Simulation summary

Q: What does r2SCAN+rVV10 give for trigonal Be3Mn3Se4Te2 (P3m1) (remark: not the ground state)?
A: The DOS near EF (about ±0.4 eV) is 0.217 states/eV per atom, the spin polarisation in the vicinity of the Fermi level is -73.88 % and the largest atomic spin magnetic moment is 4.453 Bohr magnetons.

Task: estimate the mBEEF result for Mn4Rh4Bi3Sb (P-43m).
Answer: DOS near EF (about ±0.4 eV) 0.661 states/eV per atom, spin polarisation in the vicinity of the Fermi level -2.98 % and largest atomic spin magnetic moment 4.159 Bohr magnetons

Q: What does LDA give for monoclinic Sc2GaS (C2/m)?
A: The DOS near EF (about ±0.4 eV) is 0.429 states/eV per atom.

Q: What does rVV10 give for trigonal ordered WNbS0.5Se3.5 (P3m1)?
A: The DOS near EF (about ±0.4 eV) is 0.434 states/eV per atom, the GH is 26.54 GPa, the isotropic Young's modulus in the Voigt–Reuss–Hill (VRH) scheme is 67.63 GPa, the elastic stiffness coefficient c11 is 156.0 GPa, the elastic stiffness coefficient c12 is 45.07 GPa and the elastic stiffness coefficient c13 is 12.36 GPa.

Task: estimate the r2SCAN+SOC result for TiWMo2Si8 (P4/mmm).
Answer: DOS near EF (about ±0.4 eV) 0.212 states/eV per atom

Task: estimate the optB88-vdW result for RuCo2Ni2 (C2/m).
Answer: DOS near EF (about ±0.4 eV) 1.365 states/eV per atom, spin polarisation in the vicinity of the Fermi level -32.92 % and largest atomic spin magnetic moment 1.647 Bohr magnetons

Task: estimate the r2SCAN-L result for RuAl2 (P4/mmm).
Answer: DOS near EF (about ±0.4 eV) 0.395 states/eV per atom

Task: estimate the TPSS result for MnGa4 (Im-3m).
Answer: DOS near EF (about ±0.4 eV) 0.326 states/eV per atom and largest atomic spin magnetic moment 1.302 Bohr magnetons
As measured, it has an ordered moment of 0.8 μB (for Mn, at 1.5 K, by neutron powder diffraction, on a polycrystal).